Calculated properties

Crystal; Symmetry; Case; Theory; Remark; Volume [Å³ per atom]; measured
Fe5Co2; C2/m; -; MACE-MPA-0 (machine-learned potential); -; 11.8; -
SrAg₂Te₂; I4/mmm, tetragonal; -; r2SCAN-L; -; 28.0; -
Zn₂HfZrN₄; P2/m, monoclinic; -; GGA-PBEsol; -; 11.0; -
alpha-NbO₂; I4₁/a, tetragonal; -0.5% isotropic strain within the (001) plane; MACE-MPA-0 (machine-learned potential); -; 12.2; unstrained NbO2 (I41/a): volume 11.59 Å³/atom (diffraction)
Rb2Na2Pb4SbAs3; Cm; -1% biaxial strain in the (001) plane; HSE; -; 32.9; -
UCr₂; Imma, orthorhombic; -; GGA-PBEsol; -; 14.4; -
AuLi₂; Pnma, orthorhombic; -; MS-PBEl; -; 15.1; -
Ti₅Si; Cmmm, orthorhombic; P = 5 GPa; N12; doubtful: it relaxed to a cell whose proportions differ from the given one's by over 8%; 15.0; -